Computed values

[vdW-DF] cubic AlMg2Pd (No. 216): calculated band gap = 0.00 eV
[PBEsol] monoclinic ordered Ga0.75Al0.25N (No. 6), uniaxial [010] strain of +2.4%: calculated band gap = 2.26 eV; vs experiment: Ga0.75Al0.25N (alloy, P63mc): band gap 3.95 eV (film, 106 nm, 300 K, spectroscopic ellipsometry)
[PBEsol] cubic titanium dioxide (No. 227): calculated band gap = 3.27 eV; vs experiment: TiO2 (phase not stated): band gap 3.0 eV (298 K)
[LDA] Se (P3121): calculated band gap = 0.36 eV; vs experiment: band gap 1.79 eV (hexagonal (grey, metallic), 300 K)
[HSE06] orthorhombic S5SeSn6 (No. 38), at a pressure of 1 GPa: calculated band gap = 0.31 eV
[r²SCAN] MgZn2O3 (I-4m2), -2.4% biaxial strain in the (001) plane: calculated band gap = 1.93 eV; vs experiment: MgZn2O3 (alloy, P63mc): band gap 3.99 eV (film, optical transmission)
[HSE06@PBE] orthorhombic Ba2InSe5Y (No. 36): calculated band gap = 1.95 eV; vs experiment: band gap 2.31 eV (powder, diffuse reflectance)
[PBE0] orthorhombic O6Si2Ti (No. 21), (001) in-plane biaxial strain of +2%: calculated band gap = 6.51 eV
[GLLB-SC] monoclinic AlAs2In2P (No. 8), at a pressure of 3 GPa: calculated band gap = 1.97 eV
[PBEsol] trigonal AlC2Ta2Ti (No. 156), shear strain of +2.25% between the [11-20] and [0001] directions: calculated band gap = 0.00 eV
[HSE06@PBE] orthorhombic BiInS2Te (No. 44): calculated band gap = 1.79 eV
[PBE] tetragonal Mo5W (No. 123), uniaxial [001] strain of -2.4%: calculated band gap = 0.00 eV
[HSE06@PBE] monoclinic CO6Si2 (No. 5), uniaxial [010] strain of -2.4%: calculated band gap = 8.53 eV
[r²SCAN] HfZrGeSiO8 (I-4), -1.6% uniaxial strain along [001]: calculated band gap = 4.98 eV
[GW (G0W0@PBE)] rock-salt lead telluride: calculated band gap = 1.16 eV; vs experiment: band gap 0.31 eV (direct)
[PBE] rhombohedral CaFNSr (No. 160), (0001) in-plane biaxial strain of +1%, no out-of-plane cell relaxation: calculated band gap = 1.85 eV
[LDA] tetragonal calcium titanate: calculated band gap = 2.26 eV; vs experiment: CaTiO3 (orthorhombic, Pnma): band gap 3.6 eV
[PBEsol] cubic rubidium hexachloroplumbate (No. 225): calculated band gap = 1.16 eV
[AM05] orthorhombic Ge4PbSn3 (No. 38): calculated band gap = 0.00 eV
[LDA] trigonal SeTe2Zn3 (No. 156): calculated band gap = 0.59 eV
[LDA] trigonal CrMoN2 (No. 164), (0001) in-plane biaxial strain of +2.4%, no out-of-plane cell relaxation (remark: doubtful): calculated band gap = 0.00 eV
[PBEsol] Li2LaPb (Fm-3m): calculated band gap = 0.00 eV
[r²SCAN] tetragonal AuCs2I6Y (No. 123): calculated band gap = 0.00 eV
[PBEsol] rhombohedral ordered CdS0.75Se0.25 (No. 166), at a pressure of 1.5 GPa: calculated band gap = 0.00 eV
[PBE] trigonal Hf2S3Se3Ti (No. 156) (remark: doubtful: the gap is so narrow that the bands may be crossed or inverted): calculated band gap = 0.07 eV
[PBE+D3(BJ)] tetragonal Li2MgSb (No. 123), keeping the Li2MgBi lattice: calculated band gap = 0.00 eV
[HSE06@PBE] wurtzite gallium arsenide (No. 186): calculated band gap = 1.23 eV; vs experiment: GaAs (sphalerite, F-43m): band gap 1.42 eV (298 K)
[vdW-DF-C09] MgZnO2 (P3m1), P3m1 order with 50% unlike pairs: calculated band gap = 1.75 eV; vs experiment: Mg0.5Zn0.5O (alloy): band gap 4.5 eV (film)
[PBEsol] W5MoN6 (Imm2), +4.5% biaxial strain in the (001) plane: calculated band gap = 0.00 eV
[HSE06] SnSSe, sheet: calculated band gap = 1.66 eV
[HSE06@PBE] rhombohedral ordered NaTa0.5Nb0.5O3 (No. 146), (0001) in-plane biaxial strain of +2%, no out-of-plane cell relaxation: calculated band gap = 4.38 eV
[rSCAN] rock-salt vanadium nitride (No. 225): calculated band gap = 0.00 eV; vs experiment: band gap 0 eV (NaCl type, a metal, no gap)